With MVS, we obtain for Ga2AlTe4 (C2) (remark: doubtful: the cells may differ in a second way, such as a distortion that only some of them made, so their differences needn't come from the stated change) a DOS within ~0.4 eV of EF of 0.452 states/eV per atom.
With hybrid DFT (HSE06), we obtain for Pb2ZnSnSe2S2 (Pm) a calculated bandgap energy of 0.30 eV.
Calculations on Mg₂Pb₃S₃Se₂ (Imm2) (ε_biax = +1% in the (001) plane) with hybrid DFT (HSE06) yield a calculated bandgap energy of 1.20 eV.
With r²SCAN+D3(BJ), we obtain for InSbTe₃ (Cmm2) a calculated bandgap energy of 0.00 eV.
With DFT-PBEsol, we obtain for Nb4Au3 (P6/mmm) (remark: without LO-TO splitting) a highest-frequency Γ mode without LO–TO splitting of 269 cm⁻¹.
Calculations on Li2CdSi (Fm-3m) with rVV10 yield a V/N of 16.2 Å^3/atom.
Calculations on In₃PAs₂ (Pm) (ordered, space group Pm, 44% unlike pairs) with MS0 (remark: doubtful: the gap is so narrow that the bands may be inverted) yield a conduction-band effective mass of 0.02 m_0.
Calculations on Sc₃SiS₂ (Immm) (ε_biax = +0.5% in the (001) plane) with DFT-PBEsol yield a DOS within ~0.2 eV of EF of 0.311 states/eV per atom, an energy relative to the unstrained structure of 0.551 meV/atom and an average of the two in-plane principal stresses (tension taken as positive) of 0.975 GPa.
With PBEsol+SOC, we obtain for intermetallic CoPt₂ (Immm) (↑↓↑↓ spin order) a DOS within ~0.4 eV of EF of 1.348 states/eV per atom, a largest single-site spin moment (m_max) of 1.788 μ_B, a maximum absolute local orbital moment of 0.046 μ_B and an energy referenced to the solution from a parallel initial spin alignment of 58.30 meV per Co atom.
Calculations on the iron indium silicide Fe₂InSi (P4/mmm) (↑↓↑↓ spin stacking of (110) planes) with hybrid DFT (HSE06) yield a DOS within ~0.4 eV of EF of 0.527 states/eV per atom and a largest single-site spin moment (m_max) of 2.301 μ_B.
With DFT-PBEsol, we obtain for Heusler Co₂MnGa (Fm-3m) (ε_biax = +2.4% in the (001) plane) a mass per unit volume of 8.829 g/cm^3, a nearest-neighbor distance averaged over all atoms of 2.457 Å, a shortest Mn nearest-neighbour distance of 2.457 Å, a maximum distance from Mn to its first-shell neighbors of 2.457 Å and an εzz (z normal to the (001) plane) of -2.823 %.
With evGW@r²SCAN, we obtain for ZnAl2SnN4 (Pm) (Pm order with 62% unlike pairs) a calculated bandgap energy of 2.16 eV.
With LAK, we obtain for La5Ag4Al (P4/mmm) a DOS within ~0.2 eV of EF of 0.873 states/eV per atom.
With PET-MAD-S 1.6+D3(BJ) (machine-learned potential), we obtain for C4H3IN2 (Pnma) a polycrystalline shear modulus in the Voigt-Reuss-Hill approximation of 5.99 GPa, a polycrystalline Young's modulus (Hill) of 15.32 GPa and a VRH Poisson's ratio of 0.279.
With HSE06+D3(BJ), we obtain for C₃H₁₂GaN (R3m) (remark: doubtful) a conduction-band effective mass of 2.70 m_0.
With DFT-PBEsol, we obtain for intermetallic RuCo₆Ni₂ (Immm) (remark: doubtful: two programs disagree under PBEsol) a DOS within ~0.2 eV of EF of 1.322 states/eV per atom, a near-EF spin polarization of -39.32 % and a largest single-site spin moment (m_max) of 1.628 μ_B.
With DFT (r2SCAN), we obtain for Ba₃Sc₂Cu₂O₅S₂ (I4/mmm) (ε_biax = +1% in the (110) plane) a unit-cell edge length a of 4.154 Å, a c-axis length of 27.47 Å, a mass per unit volume of 5.418 g/cm^3, a nearest-neighbor distance averaged over all atoms of 2.318 Å, a shortest Ba nearest-neighbour distance of 2.700 Å and a maximum distance from Ba to its first-shell neighbors of 3.088 Å. In the lab, unstrained Ba3Sc2Cu2O5S2 (I4/mmm) shows a = 4.146 Å (powder XRD).
With r²SCAN+D3(BJ), we obtain for ordered GaTe₀.₂₅Se₀.₇₅ (Cm) (+0.8% uniaxial deformation along [010]) a unit-cell edge length a of 13.24 Å, a unit-cell parameter b of 7.728 Å, a c-axis length of 9.226 Å, a mass per unit volume of 5.088 g/cm^3, a nearest-neighbor distance averaged over all atoms of 2.467 Å and a shortest Te nearest-neighbour distance of 2.625 Å.
With DFT (r2SCAN), we obtain for the nickel copper chloride NiCuCl₆ (R-3) an enthalpy of formation of -0.50 eV per atom.
Calculations on CaCoF5 (C2/m) with PBEsol0 yield a calculated bandgap energy of 5.10 eV.
Calculations on intermetallic Cr₂Ga (I4/mcm) with DFT-PBEsol yield an enthalpy of formation of 0.21 eV per atom.
Calculations on intermetallic SrPbBi₂ (P4/mmm) with DFT (r2SCAN) yield a DOS within ~0.2 eV of EF of 0.530 states/eV per atom and an average vF of 7.376 10⁵ m/s.
Calculations on Ba2PbTiO6 (Fm-3m) with DFT-PBEsol (remark: without LO-TO splitting) yield a highest-frequency Γ mode without LO–TO splitting of 733 cm⁻¹.
With DFT-PBEsol, we obtain for the titanium manganese chromium oxide TiMnCrO₆ (P312) (remark: not the ground state) a V/N of 9.5 Å^3/atom.
Calculations on intermetallic Rh₂Mg₃ (P-3m1) (with the lattice vectors of Rh₂In₃) with optPBE-vdW yield a DOS within ~0.2 eV of EF of 0.437 states/eV per atom.
With hybrid DFT (HSE06), we obtain for Al₇P₄As₃ (R3m) a calculated bandgap energy of 1.92 eV.
Calculations on inverse Heusler Mn₂CoGe ((001) biaxial strain, ε∥ = -2.25%, ε⊥ = 0) with PBEsol+DMFT yield a largest local d moment surviving at long times in the paramagnet of 2.648 μ_B and a largest instantaneous d-shell magnetic moment of 3.002 μ_B.
Calculations on intermetallic Ti₂CoAl₃ (Cmmm) with DFT (r2SCAN) yield a DOS within ~0.2 eV of EF of 0.551 states/eV per atom, a near-EF spin polarization of -19.75 % and a largest single-site spin moment (m_max) of 1.689 μ_B.
Calculations on intermetallic MnPt₄Ni₃ (I4/mmm) with DFT (r2SCAN) (remark: doubtful) yield a net magnetization of 0.98 Bohr magnetons per atom.
Calculations on AuCuFe2O4 (P-6m2) (+1.2% biaxial strain in the (0001) plane) with LAK yield a largest single-site spin moment (m_max) of 4.144 μ_B.
Calculations on intermetallic Ca₂HfNb₃Ir₄ (C222) with MACE-MPA-0 (machine-learned potential) (remark: without LO-TO splitting) yield a highest-frequency Γ mode without LO–TO splitting of 226 cm⁻¹.
Calculations on ordered Mg₀.₇₅Hg₀.₂₅S (P-43m) with r²SCAN-L yield a calculated Eg (direct) of 2.191 eV.